Simulation summary

We ran r2SCANh on cubic BAs in F-43m and found that its unit cell dimension a is 4.774 Å. Experiment gives it a = 4.777 Å.
We ran HSE on demicheleite-(I) (bismuth sulfide iodide) in Pnma, orthorhombic (remark: it relaxed far from the starting structure) and found that its calculated bandgap energy is 2.60 eV. As measured, BiSI (Pnma) has a band gap of 1.59 eV.
We ran HSE06, corrected for spin-orbit coupling on copper aluminum telluride (CuAlTe2) in I-42d, tetragonal and found that its ΔH_f is -0.50 eV per atom.
When rock-salt rubidium iodide is calculated with BLYP, the ω_max(Γ) with LO-TO splitting is 88.9 cm⁻¹ and the LO phonon frequency at Γ is 88.9 cm⁻¹. Experimentally, it has a zone-centre LO phonon of 103 cm⁻¹ (infrared reflectivity oscillator fit).
We ran SCAN on CuSiO3·H2O in R-3 and found that its magnetization M is 0.04 μ_B/atom.
When hexagonal vanadium diboride is calculated with vdW-DF2, the single-crystal elastic constant C33 is 418 GPa, the single-crystal elastic constant C44 is 187 GPa and the single-crystal elastic constant C66 is 257 GPa.
We ran r2SCAN+D4 on arsenic(III) iodide (AsI3) in R-3, rhombohedral and found that its ΔH_f is -0.20 eV per atom. As measured, AsI3 (R-3) has a formation enthalpy of -58.2 kJ/mol (D0_5, trigonal, 298 K).
When cubic potassium cobalt trifluoride is calculated with vdW-DF-cx, the spin moment per Co atom is 2.46 μB. When it is measured, the ordered moment is 3.3 μB (perovskite, for Co).
When rock-salt silver(I) bromide is calculated with RPBE (remark: without LO-TO splitting), the maximum zone-center phonon frequency (no LO-TO splitting) is 44 cm⁻¹. Experiment gives it a highest zone-centre phonon of 79 cm⁻¹ (290 K, far-infrared reflection).
When normal spinel magnesium aluminum oxide is calculated with r2SCANh, the electronic dielectric constant is 2.84. In the lab, MgAl2O4 (Fd-3m) shows an electronic permittivity of 2.96 (square of refractive index).
We ran HSE06+D3 on orthorhombic BWO in Pca21, orthorhombic and found that its atomic volume is 13.3 Å^3/atom. In experiments on it, the volume is 13.55 Å³/atom (diffraction).
When ZnCr2Se4 in Fd-3m, cubic is calculated with OFR2, the calculated bandgap energy is 0.30 eV. As measured, it has an optical gap of 1.28 eV (spinel, optical measurement).
When Na2ZnSn2S6 in Fdd2, orthorhombic is calculated with PBE0, the calculated bandgap energy is 3.57 eV. Experimentally, it has a band gap of 2.71 eV (orthorhombic).
When pentatitanium trisilicide (Ti5Si3) in P63/mcm, hexagonal is calculated with revPBE+D3, the modulus of elasticity in shear (isotropic) is 111 GPa, the Young's modulus (isotropic average) is 270 GPa, the Poisson coefficient ν in the isotropic approximation is 0.218, the single-crystal elastic constant C11 is 325 GPa, the single-crystal elastic constant C12 is 126 GPa and the single-crystal elastic constant C13 is 58.6 GPa. Experimentally, it has a shear modulus of 96 GPa (single crystal, Hill average of elastic constants measured by resonance), a Young's modulus of 235 GPa (polycrystal, nanoindentation at 50 mN), a Poisson's ratio of 0.22 (hexagonal D88 (Mn5Si3 type), single crystal, derived from measured single-crystal elastic constants), a C11 of 285 GPa (hexagonal Ti5Si3, 298 K), a C12 of 106 GPa (single crystal, rectangular parallelepiped resonance) and a C13 of 53.4 GPa (single crystal, rectangular parallelepiped resonance).
We ran PBE+U on Pb2V2O5(SeO3)2 in P-1, triclinic and found that its unit cell dimension a is 6.966 Å, its lattice parameter b is 7.302 Å, its lattice constant c is 10.103 Å, its unit cell angle ∠(b, c) is 97.42 deg, its ∠(a, c) is 93.14 deg and its unit-cell parameter γ is 95.39 deg.
When zinc-blende cuprous iodide (geometry: r2SCAN-rVV10) is calculated with DD-r2SCANH with spin-orbit coupling, the calculated bandgap energy is 2.91 eV. Experimentally, it has a band gap of 3.12 eV.
We ran r2SCAN0 on spinel MnV2O4 and found that its atomic volume is 10.9 Å^3/atom. Experiment gives MnV2O4 (Fd-3m) a volume of 11.04 Å³/atom (diffraction).
When C15 CePt2 is calculated with GGA-PBE, the unit cell dimension a is 7.767 Å. In the lab, CePt2 (Fd-3m) shows a = 7.723 Å (C15 Cu2Mg type).
When Na2CdGe2Se6 in Cc is calculated with r²SCAN, the atomic volume is 28.0 Å^3/atom. Experiment gives it a volume of 27.11 Å³/atom (296 K, diffraction).
We ran r2SCAN+rVV10 on LuNiC2 in Amm2, orthorhombic and found that its ΔH_f is -0.44 eV per atom.
When Cd2Re2O7 in Fd-3m, cubic is calculated with r2SCAN0, the unit cell dimension a is 10.157 Å. In experiments on it, a = 10.226 Å (Ca2Nb2O7 type, 298 K).
When alpha-aluminium hydride is calculated with GGA-PBE, the unit cell dimension a is 4.486 Å and the lattice constant c is 11.841 Å. When AlH3 (R-3c) is measured, a = 4.449, c = 11.804 Å (α).
When aluminum oxide chloride (AlOCl) in Pmmn, orthorhombic is calculated with r²SCAN, the ΔH_f is -2.61 eV per atom. In experiments on AlOCl (Pmmn), the formation enthalpy is -2.746 eV/atom (powder, 298 K, solution calorimetry).
When zinc-blende magnesium sulphide (with r2SCAN cell and atomic positions) is calculated with CAM-B3LYP, the calculated min. direct gap is 7.42 eV.